First-principles data

Calculations on Ag2Zn [P-3m1] with r2SCAN yield a reflectivity (450 nm) of 72 %, a reflectivity (550 nm) of 82 %, a reflectivity (633 nm) of 88 % and a reflectivity (650 nm) of 88 %. With r2SCAN, we obtain for LTP (LiTi2(PO4)3) [R-3c] a CBM effective mass of 14.00 m_0. With r2SCAN+rVV10, we obtain for SrZrAs2 [R-3m] a ΔHf of -1.39 eV per atom. Calculations on NiC4O4·6H2O [P2_1/c] with r2SCAN+U+rVV10 shifted to the HSE06 gap yield an E_onset (direct absorption, α = 1/μm) of 4.99 eV, a calculated absorption onset relative to the band gap of 0.53 eV, an E_onset (direct absorption, α = 10/μm) of 5.45 eV, an α_dir(589 nm) of 0.00 per μm and an ideal PCE at 0.5 μm absorber thickness (direct transitions only) of 0.0 %. Calculations on Tl2NpI2Br4 [C2/m] with r2SCAN+rVV10 shifted to the HSE06 gap yield a n(0) of 2.11, a clamped-ion dielectric permittivity ε(∞) of 4.43, a refractive index at a wavelength of 589 nm of 2.21, a birefringence in the long-wavelength limit of 0.039, a refractive-index anisotropy at 589 nm of 0.063 and an E_onset (direct absorption, α = 1/μm) of 2.77 eV. Calculations on La9Co2In3 [P-3m1] with r2SCAN yield an incompressibility of 38 GPa. Calculations on ScNiSi3 [Cmmm] with r2SCAN yield a mean Bader effective charge QB of Sc of 1.58 e, a mean Bader effective charge QB of Ni of -1.24 e and a mean Bader effective charge QB of Si of -0.11 e. Calculations on Sc5Co2 [C2/c] with r2SCAN yield a ΔHf of -0.13 eV per atom. Calculations on Pd8Ga2B [C2/m] with r2SCAN yield a density of electronic states at εF of 0.35 per eV per atom. Calculations on LaScP [P4/nmm] with r2SCAN yield an avg. Bader vol. (La) of 26.9 Å3, an avg. Bader vol. (Sc) of 13.4 Å3 and an avg. Bader vol. (P) of 30.7 Å3. With r2SCAN, we obtain for LaRh2In [P4/mmm] a worst-axis ρ0λ of 32.1 ×10⁻¹⁶ Ω m². Calculations on Li2Pd3Al [P-3m1] with r2SCAN yield an ε″ (interband, 0.5 eV) of 82, an ε″ (interband, 0.75 eV) of 62, an ε″ (interband, 1 eV) of 39, an ε″ (interband, 1.25 eV) of 27, an ε″ (interband, 1.5 eV) of 21 and an ε″ (interband, 2 eV) of 14. Calculations on K2SnAsH [P2_1/m] with r2SCAN+rVV10 yield an energy offset between the first and second valence bands of 0.94 eV. Calculations on TiMnGa2 [P4/mmm] with r2SCAN yield an incompressibility of 105 GPa. Calculations on smithite (AgAsS2) [C2/c] with HSE06 yield a calculated band gap of 2.42 eV. In experiments on it, the band gap is 1.95 eV (powder, diffuse reflectance absorption edge). With r2SCAN, we obtain for Sr2InO3F [P4/nmm] an in-plane (ab) electron effective mass of 0.33 m_0 and an electron effective mass along the c axis of 0.54 m_0.